Computed values

Within GW (G0W0@LDA), cubic barium difluoride (Fm3̄m) (at a pressure of 4 GPa) is found to have a calculated min. direct gap of 10.43 eV. Measurements on BaF2 (fluorite, Fm-3m) at ambient pressure find a smallest direct gap of 11.0 eV (single crystal, Γ15-Γ1 interband transition, above exciton peak, reflection spectra).
KTaO3 (Pm-3m) (at 15 GPa) was studied in PBE, where its calculated min. direct gap equals 3.054 eV. Experiment gives KTaO3 (Pm-3m) at ambient pressure a smallest direct gap of 4.15 eV (295 K, spectroscopic ellipsometry).